First-principles data

r2SCAN meta-GGA gives rhombohedral GaAuCaSr [R3m] a volume of 32.7 Å³/atom. rVV10 gives tetragonal tellurium [P4_1] a volume of 36.0 Å³/atom. In experiments on Te (P3121), the volume is 34.00 Å³/atom (diffraction). PBEsol+D3(BJ) predicts that monoclinic Cd2ZnS2Te [Cm] has a computed band gap of 0.41 eV. PET-OMAD-S (machine-learned potential) gives tetragonal Sn2MoNb5 [P-4m2] a volume of 17.8 Å³/atom. DFT (PBEsol) gives rhombohedral GaBAs2 [R3m] (+0.5% biaxial strain parallel to (10-10)) an energy relative to the unstrained cell of 0.497 meV/atom and a mean in-plane stress, positive in tension of 1.071 GPa. PET-MAD-S 1.6 (machine-learned potential) gives FrCs2I2Br [Cm] a bulk modulus of 8 GPa. rVV10 gives monoclinic Mo3Te2SSe3 [Cm] (remark: doubtful) an electron effective mass of 0.65 m_e. DFT (PBEsol) predicts that cubic SnAgPdHf [F-43m] has a density of states within about 0.2 eV of the Fermi level of 0.361 states/eV per atom, a mean Fermi velocity of 6.705 10⁵ m/s, an elastic constant C11 of 137.9 GPa, an elastic constant C12 of 141.8 GPa and an elastic constant C44 of 62.76 GPa. HISS+SOC gives tetragonal In2Pd [I4/mcm] a volume of 20.4 Å³/atom. r2SCAN meta-GGA gives Y2AuAg3 [P4mm] a formation energy of -0.50 eV/atom. AM05 gives indium monoantimonide-IV [Cmcm] (+2.4% [100] uniaxial strain, lateral dimensions fixed) a density of states within about 0.4 eV of the Fermi level of 0.395 states/eV per atom. PET-OMat-S (machine-learned potential) gives LaRuNAs [P4/nmm] a formation energy of -0.86 eV/atom.